Calculated properties

Task: estimate the MACE-MPA-0+D3(BJ) (machine-learned potential) result for Zn2SnSiO6 (space group R3).
Answer: elastic tensor component C44 14.52 GPa and Poisson's ratio (Hill) 0.388

Task: estimate the PBE result for O3-NaTiS2 (space group R-3m).
Answer: in-plane ρ_0 × λ (⊥ c) 20.34 10⁻¹⁶ Ω m² and c-axis resistivity scaling figure of merit (ρ_0λ) 165.3 10⁻¹⁶ Ω m²

Task: estimate the MACE-MPA-0+D3(BJ) (machine-learned potential) result for In4P2AsSb (space group P-42m).
Answer: volume 28.6 Å^3/atom

Task: estimate the PET-OMat-S (machine-learned potential) result for ZrSbH3 (space group Cmcm).
Answer: lowest q = 0 optical phonon frequency ν_opt (minus sign if imaginary) -39.58 cm^-1

Q: What does HSE06@PBE give for In5AlAs6 (space group P-4m2) (at 6 GPa)?
A: The calculated smallest valence-to-conduction band gap at the same k-point is 1.070 eV.

Q: What does PBE+D2 give for TiMo7 (space group P2/m) (+5.4% shear strain between [100] and [010])?
A: The electronic density of states near the Fermi level (within about 0.2 eV) is 0.566 states/eV per atom.

Q: What does PBE give for CuCo2AlO4 (space group C2/m) (+1.5% biaxial strain in the (001) plane)?
A: The electronic density of states near the Fermi level (within about 0.2 eV) is 0.357 states/eV per atom, the E(ε) − E(0) is 4.626 meV atom⁻¹ and the ⟨σ_∥⟩ (tension positive) is 4.639 GPa.

Q: What does PW91 give for Ga2NP (space group P3m1) (remark: doubtful: it includes the strain energy of another functional's geometry)?
A: The ΔE_f is -0.27 eV/atom.

Task: estimate the revPBE result for 2H-ZnS (-3.6% biaxial strain in the (11-20) plane) (remark: doubtful).
Answer: ⟨σ_∥⟩ (tension positive) -4.317 GPa

Task: estimate the GLLB-SC result for Zr2HfO6 (space group I4/mmm) (at 3 GPa).
Answer: calculated smallest valence-to-conduction band gap at the same k-point 6.401 eV

Task: estimate the PBE result for AuCoAs (space group P-62m) (at 2.5 GPa).
Answer: net magnetic moment μ 0.32 μB per atom

Q: What does rVV10 give for SnWS2Se2 (space group P3m1)?
A: The electronic density of states near the Fermi level (within about 0.2 eV) is 0.278 states/eV per atom, the isotropic shear modulus μ (Hill approximation) is 23.25 GPa, the modulus of elasticity (Hill average) is 58.85 GPa, the elastic tensor component C11 is 125.0 GPa, the elastic tensor component C12 is 33.37 GPa and the elastic tensor component C13 is 17.46 GPa.

Task: estimate the PET-MAD-S 1.6 (machine-learned potential) result for GeSi3O8 (space group Cmmm).
Answer: lowest q = 0 optical phonon frequency ν_opt (minus sign if imaginary) 217.6 cm^-1

Q: What does PBE give for CdZnSe2 (space group P-4m2) (remark: without LO-TO splitting)?
A: The highest optical phonon frequency at Γ is 186 cm^-1.

Q: What does GFN1-xTB (tight binding) give for SiGe5C2 (space group P3m1)?
A: The volume is 19.2 Å^3/atom.

Q: What does PBE give for D03-ordered Fe3Al?
A: The volume is 11.8 Å^3/atom.

Q: What does PBE+D3(BJ) give for AgSe2NbO7 (space group Cmcm)?
A: The volume is 14.1 Å^3/atom.
Experiment gives AgSe2NbO7 (Cmcm) a volume of 14.10 Å³/atom (293 K, diffraction).

Q: What does EAM (force field) give for 4H-Ag (space group P63/mmc) (+2.4% biaxial strain in the (0001) plane)?
A: The E(ε) − E(0) is 9.613 meV atom⁻¹ and the ⟨σ_∥⟩ (tension positive) is 3.575 GPa.

Task: estimate the PBE result for Li4TiO4 (space group Cmcm) (-0.5% uniaxial strain along [001]).
Answer: volume 10.1 Å^3/atom

Q: What does PBEsol give for Ag2MgHgAs2S6 (space group P1) (-0.75% uniaxial strain along [100])?
A: The direction-averaged hole mass m_h (harmonic mean) is 0.871 m0, the E(ε) − E(0) is 0.221 meV atom⁻¹ and the uniaxial stress (tension positive) is -0.424 GPa.

Task: estimate the PET-OMat-S (machine-learned potential) result for Pb3CdSeTe3 (space group Pmmm) (-1.2% uniaxial strain along [010]).
Answer: E(ε) − E(0) 1.264 meV atom⁻¹ and uniaxial stress (tension positive) -1.084 GPa

Task: estimate the PET-MAD-S 1.6 (machine-learned potential) result for ScInN2 (space group P4/mmm).
Answer: isotropic shear modulus μ (Hill approximation) 125.2 GPa, modulus of elasticity (Hill average) 309.6 GPa, elastic tensor component C11 391.3 GPa, elastic tensor component C12 75.21 GPa, elastic tensor component C13 125.2 GPa and elastic tensor component C33 324.6 GPa

Q: What does PBE give for high-temperature γ-Na2Si2O5?
A: The electron effective mass is 0.52 m0.

Task: estimate the MACE-MPA-0 (machine-learned potential) result for ZnTa2O6 (space group P42/mnm).
Answer: volume 11.9 Å^3/atom
In the lab, ZnTa2O6 (Pbcn) shows a volume of 11.32 Å³/atom (diffraction).